DFT results

When O1-NiO2 in P-3m1 (+0.8% uniaxial strain along [1-100]) is calculated with MGGAC, the calculated minimum direct band gap is 1.844 eV.
When C7H3ClN2O2 in P-1 (at 1.5 GPa) is calculated with HSE06+D3(BJ), the calculated minimum direct band gap is 3.885 eV.
When C5H5N3O in P-1 is calculated with DD-r2SCANH, the calculated minimum direct band gap is 5.895 eV.
We ran optB88-vdW on Cd3CaO4 in Cmmm ((001) biaxial strain, ε = +1%) and found that its calculated minimum direct band gap is 0.216 eV.
When H8TiN2F6 in P-3m1 is calculated with r2SCAN meta-GGA, the calculated minimum direct band gap is 5.791 eV.
When ordered Cs0.4Na0.2Li0.4Br in P1 is calculated with evGW0@r2SCAN, the calculated minimum direct band gap is 7.093 eV.
When orthorhombic MgSiN2 in Pna21 (+1.6% uniaxial strain along [001]) is calculated with DD-RSH-CAM, the calculated minimum direct band gap is 6.716 eV. In the lab, MgSiN2 (Pna21) shows a smallest direct gap of 6.35 eV (film, optical transmittance).
When defect chalcopyrite HgGa2Se4 in I-4 is calculated with PBEsol+D3(BJ), the calculated minimum direct band gap is 1.019 eV. When HgGa2Se4 (I-4) is measured, the smallest direct gap is 1.95 eV (thiogallate, 300 K, optical).